| formula | space group | case | functional | remark | result | experimental value |
|---|---|---|---|---|---|---|
| Ti2MoRu | P4/mmm, No. 123 | - | PBEsol | - | mass density 8.284 g/cm^3; mean nearest-neighbour (NN) spacing 2.661 Å; cell parameter a 3.069 Å; c-axis lattice parameter 6.231 Å; Ru-site bond length averaged over the 8 nearest neighbours 2.651 Å | - |
| ZrSnS2Se2 | Cm, No. 8 | biaxial ε∥ = +1.2%, (100) plane | LDA | doubtful | electronic DOS in a window of about ±0.2 eV centered on the Fermi energy 0.220 states/eV per atom | - |
| Ti2MoW3Al10 | P4mm | - | rSCAN | doubtful: it includes the strain energy of another functional's geometry | enthalpy of formation -0.21 eV per atom | - |
| Pb3Si5 | C222, No. 21 | - | PET-MAD-S 1.6 (machine-learned potential) | - | enthalpy of formation 0.42 eV per atom | - |
| AlTaO4 | Pbcn, No. 60 | biaxial ε∥ = -0.8%, (010) plane | PBEsol | - | softest optical mode frequency at q = 0 (negative if unstable) 89.93 cm⁻¹ | - |
| wurtzite HgTe | P63mc | - | PBEsol | - | average volume per atom 34.6 Å3/atom | HgTe (F-43m): volume = 34.01 Å³/atom (diffraction) |
| Pb2BiNbO6 | Amm2, No. 38 | - | CHGNet 0.3.0 (machine-learned potential) | - | average volume per atom 18.5 Å3/atom | - |
| chalcopyrite CdGeAs2 | I-42d, No. 122 | biaxial ε∥ = +0.75%, (001) plane | r2SCAN | - | softest optical mode frequency at q = 0 (negative if unstable) 46.99 cm⁻¹ | - |
| Ca2TiSnO6 | Fm-3m, No. 225 | - | PBE0 | - | calculated lowest direct band-gap energy E_dir 5.668 eV | - |
| hexagonal FeGe | P6/mmm | no spin | PBE | - | average volume per atom 14.2 Å3/atom | FeGe (P213): volume = 12.89 Å³/atom (diffraction) |
| CaMg3 | I4/mmm, No. 139 | keeping the CaAg3 lattice | r2SCAN | - | calculated band-gap energy 0.00 eV | - |
| Ag5CrO4 | Pmn21 | - | PBE+U | - | enthalpy of formation -0.66 eV per atom | - |
| KLaHfNbO6 | F-43m, No. 216 | at a pressure of 2.5 GPa | MACE-MPA-0 (machine-learned potential) | - | average volume per atom 13.5 Å3/atom | - |
| CdHgSe2 | P-4m2 | -1% biaxial strain in the (001) plane | r2SCAN | doubtful: the gap is so narrow that the bands may be crossed or inverted | calculated lowest direct band-gap energy E_dir 0.115 eV | - |
| KMgSb | P4/nmm, No. 129 | biaxial ε∥ = -3%, (110) plane | PBE | - | average volume per atom 31.5 Å3/atom | unstrained KMgSb (P4/nmm): volume = 31.65 Å³/atom (diffraction) |
| CaBr2 | P4_2/mnm, No. 136 | keeping the CaCl2 lattice | PBE | - | calculated lowest direct band-gap energy E_dir 4.350 eV | - |
| Ni2GeSi | Pmn21 | +3% biaxial strain in the (001) plane | SevenNet-l3i5 (machine-learned potential) | - | strain-induced change in total energy 9.963 meV atom⁻¹; avg. in-plane stress (+ = tension) 3.983 GPa | - |
| BaSrF2I2 | R-3m, No. 166 | - | PET-MAD-S 1.6 (machine-learned potential) | without LO-TO splitting | highest Γ-point phonon frequency 219 cm⁻¹ | - |
| IrPtSi2 | Pmn2_1, No. 31 | - | PET-OMAD-S (machine-learned potential) | - | isotropic shear modulus μ (Hill approximation) 86.62 GPa; VRH-averaged elastic modulus E 228.1 GPa; polycrystalline Poisson's ratio ν (Hill average) 0.317; polycrystalline longitudinal elastic wave velocity vl 5.032 km/s; transverse elastic wave velocity in the polycrystal 2.606 km/s; Debye characteristic temperature from elastic data 356.7 K | - |
| PbGePAs | R3m, No. 160 | - | GLLB-SC | - | electron effective mass 0.35 m_0 | - |
| TiNbVN3 | C2/c, No. 15 | - | revTPSS | doubtful: it includes the strain energy of another functional's geometry | enthalpy of formation -1.23 eV per atom | - |
| GeZn2PSb | P4mm, No. 99 | at a pressure of 6 GPa | PBE | - | electronic DOS in a window of about ±0.2 eV centered on the Fermi energy 0.349 states/eV per atom | - |
| rhodochrosite (MnCO3) | R-3c, No. 167 | shear strain of +4.5% between the [0001] and [11-20] directions | PBE | not the ground state | net magnetization 1.00 μB per atom | - |
| LuF3 | P-3m1 | -2.4% uniaxial strain along [0001] | PBE | doubtful | softest optical mode frequency at q = 0 (negative if unstable) 102.9 cm⁻¹ | - |